Within r²SCAN, dolomite-type BaB₂TiO₆ [R-3] is found to have a volume of 12 Å³/atom. When it is measured, the volume is 11.92 Å³/atom (diffraction).

monoclinic LaCuSnS₃ [P2₁/m] was studied in GGA-PBEsol, where its lattice constant a equals 4.035 Å, its lattice constant b equals 10.78 Å, its lattice constant c equals 6.597 Å, its density equals 5.071 g/cm³, its mean distance to the nearest neighbour equals 2.466 Å and its β of the conventional cell equals 107.7 °.

Within r²SCAN, tetragonal zinc silicon nitride (ZnSiN₂) [I-42d] (-1% biaxial strain in the (110) plane) is found to have a lowest optical phonon at the zone centre (negative if imaginary) of 185.1 cm⁻¹, a mean electronic relative permittivity of 4.832 and a long-wavelength refractive index (mean over directions) of 2.198. As measured, ZnSiN2 (Pna21) has a refractive index of 2.179 (film, at 676.4 nm, in the basal plane, TE min guided mode, assumed to be n_x).

cubic Cs₂AgPbF₆ [Fm-3m] was studied in LDA+U, where its density of states within about 0.2 eV of the Fermi level equals 0.150 states/eV per atom.

Within BEEF-vdW, ZrPt2S2Te4 [P3m1] (+2.25% biaxial strain in the (0001) plane) is found to have a volume of 26 Å³/atom.

monoclinic La₂Fe₂Al₂C [C2/m] (+1.6% biaxial strain in the (001) plane, other dimensions held) was studied in GGA-PBEsol (remark: without LO-TO splitting), where its highest zone-center phonon frequency equals 842 cm-1.

cubic triiron aluminide (Fe₃Al) [Fm-3m] was studied in SevenNet-0 (machine-learned potential), where its volume equals 12 Å³/atom.

B2 iron monosilicide was studied in HISS, where its theoretical band gap equals 0.0 eV. As measured, FeSi (P213) has a band gap of 0.04 eV (approximate value, correlation-induced gap).